{"formula": "Fr2Li3IBr4", "sg": "Cm", "xc": "SOGGA", "energy of formation [eV per atom]": -1.64}
{"formula": "ScAlN2", "sg": "R-3m, no. 166", "case": "uniaxial [11-20] strain of -2.4%", "xc": "optB88-vdW", "energy relative to the unstrained cell [meV/atom]": 7.502, "uniaxial stress, positive in tension [GPa]": -10.11}
{"formula": "Sn2GeSi", "sg": "R3m, no. 160", "xc": "GGA-PBEsol", "volume [Å³ per atom]": 27.8}
{"formula": "CsNa2Bi", "sg": "Fm-3m, no. 225", "xc": "GGA-PBEsol", "remark": "doubtful: the gap is so narrow that the bands may be crossed or inverted", "calculated smallest direct gap [eV]": 0.085}
{"formula": "NbRu2", "sg": "P-6m2, no. 187", "xc": "HSE", "calculated band gap [eV]": 0.00}
{"formula": "HgZn4Te5", "sg": "R3m, no. 160", "case": "under uniaxial strain of +3% in the [1-100] direction, other dimensions fixed", "xc": "r²SCAN", "energy relative to the unstrained cell [meV/atom]": 6.438, "uniaxial stress, positive in tension [GPa]": 2.251}
{"formula": "Fe2RuAl3", "sg": "P4/mmm, no. 123", "xc": "rev-vdW-DF2", "net moment [μB per atom]": 0.25}
{"formula": "K2ScInO4", "sg": "P2/m, no. 10", "xc": "HSE", "calculated smallest direct gap [eV]": 4.768}
{"formula": "LuCo2Ge2", "sg": "Fmmm, no. 69", "xc": "r²SCAN", "density of states within about 0.4 eV of the Fermi level [states/eV per atom]": 0.552, "highest zone-centre vibration of the computed cell [cm⁻¹]": 324.4}
{"formula": "Fr2MoCuI6", "sg": "Fm-3m, no. 225", "xc": "EV93", "remark": "not the ground state", "hole mass (harmonic mean over directions) [m_e]": 2.157, "largest spin moment on one atom [μB]": 2.564}
{"formula": "MgHg4STe4", "sg": "I-4m2, no. 119", "case": "(001)-plane biaxial strain: +0.75%", "xc": "r2SCAN+D4", "volume [Å³ per atom]": 32.8}
{"formula": "CuBiZrS4", "sg": "Imma", "xc": "rVV10", "calculated smallest direct gap [eV]": 0.437}
{"formula": "K2LiF3", "sg": "C2/c, no. 15", "xc": "DFT-LDA", "remark": "doubtful", "hole mass (harmonic mean over directions) [m_e]": 2.497}
{"formula": "Hf2CN4", "sg": "P-3m1, no. 164", "xc": "SCAN", "mean electron mass [electron masses]": 0.90}
{"formula": "Li2HgSnSeTe3", "sg": "Cm", "case": "+1.6% uniaxial strain along [010]", "xc": "HSE", "calculated smallest direct gap [eV]": 1.186, "energy relative to the unstrained cell [meV/atom]": 1.079, "uniaxial stress, positive in tension [GPa]": 0.693}
{"formula": "Na2MgSiSe4", "sg": "I-42m, no. 121", "case": "in the Na2CdSiSe4 lattice", "xc": "r²SCAN", "lowest optical phonon at the zone centre (negative if imaginary) [cm⁻¹]": 57.87, "mean electronic relative permittivity": 4.892, "long-wavelength refractive index (mean over directions)": 2.212, "birefringence (extraordinary less ordinary index)": 0.143}
{"formula": "CuSeO3", "sg": "P-1, no. 2", "case": "external pressure of 4 GPa", "measured": "CuSeO3 (Pnma) at ambient pressure: saturation moment per atom 0.14 μB (powder, magnetometry)", "xc": "HSE03", "remark": "not the ground state", "net moment [μB per atom]": 0.20}
{"formula": "Mn2SnSe4", "sg": "P2/m", "xc": "HSE", "volume [Å³ per atom]": 23.4}
{"formula": "Co4NiAu", "sg": "P4/mmm, no. 123", "xc": "r2SCAN-L", "net moment [μB per atom]": 1.26}
{"formula": "NbCr2C2", "sg": "R-3m, no. 166", "xc": "r²SCAN", "lattice constant a [Å]": 2.971, "lattice constant c [Å]": 20.59, "density [g/cm³]": 6.992, "mean distance to the nearest neighbour [Å]": 2.008, "shortest distance from Cr to its first shell of neighbours [Å]": 1.952, "longest distance from Cr to its first shell of neighbours [Å]": 1.952}
{"formula": "Mg4ZnS2Te3", "sg": "R3m, no. 160", "xc": "GGA-PBEsol", "energy of formation [eV per atom]": -0.93}
{"formula": "β-GaS", "sg": "P63/mmc", "case": "+2% uniaxial strain along [11-20]", "measured": "unstrained GaS (P63/mmc): volume 21.57 Å³/atom (diffraction)", "xc": "optB88-vdW", "volume [Å³ per atom]": 22.4}
{"formula": "MoAgGa2", "sg": "P4/mmm, no. 123", "xc": "GGA-PBEsol", "resistivity at 300 K [μΩ cm]": 20.5}
{"formula": "VAu", "sg": "Pmma, no. 51", "xc": "mBEEF", "density of states within about 0.2 eV of the Fermi level [states/eV per atom]": 0.902, "mean Fermi velocity [10⁵ m/s]": 2.957}
{"formula": "HfSc3Ga4Sb4", "sg": "I4mm, no. 107", "xc": "PET-MAD-S 1.6 (machine-learned potential)", "energy of formation [eV per atom]": -0.51}
{"formula": "Pd3Rh", "sg": "Pm-3m, no. 221", "case": "in the Pd3Ag lattice", "xc": "r²SCAN", "mean distance to the nearest neighbour [Å]": 2.794, "mean distance from the Rh site to its 12 nearest neighbours [Å]": 2.794}
{"formula": "MgBeGe2P4", "sg": "I-4, no. 82", "case": "in the MgBeSi2P4 lattice", "xc": "GGA-PBEsol", "lowest optical phonon at the zone centre (negative if imaginary) [cm⁻¹]": 97.10}
{"formula": "YNbO4", "sg": "P2/c, no. 13", "measured": "YNbO4 (M fergusonite (monoclinic), C2/c): highest zone-centre phonon 832 cm⁻¹ (Raman-active modes only, Raman spectroscopy)", "xc": "r²SCAN", "remark": "without LO-TO splitting", "top optical phonon [cm⁻¹]": 805}
{"formula": "PbMgCd2Zn2Se6", "sg": "Cm, no. 8", "xc": "GGA-PBEsol", "remark": "doubtful: the cell and its end members may not have kept one structure", "energy of mixing from PbCd3Zn2Se6 and PbMg3Zn2Se6 in the Cm structure [meV/atom]": 0.433}
{"formula": "SnAs", "sg": "P6_3/mmc, no. 194", "xc": "r²SCAN", "density of states within about 0.2 eV of the Fermi level [states/eV per atom]": 0.242, "shear modulus (Hill average) [GPa]": 45.20, "Young's modulus (Hill average) [GPa]": 111.3, "elastic constant C11 [GPa]": 114.8, "elastic constant C12 [GPa]": 39.61, "elastic constant C13 [GPa]": 36.38}
{"formula": "Rb2CaMgF6", "sg": "Fm-3m, no. 225", "xc": "DFT-LDA", "Poisson's ratio (Hill average)": 0.271, "longitudinal speed of sound in a polycrystal [km/s]": 5.676, "transverse speed of sound in a polycrystal [km/s]": 3.184, "elastic Debye temperature [K]": 434.8}
{"formula": "Fe2GaC", "sg": "C2/m, no. 12", "xc": "HSE", "remark": "not the ground state", "volume [Å³ per atom]": 10.6}